Benchmark for Na2Ca4ZrNbSi4O17F (P21)

Volume: calculated: r2SCAN meta-GGA 12.78 Å³/atom | lab: 12.74 Å³/atom (diffraction)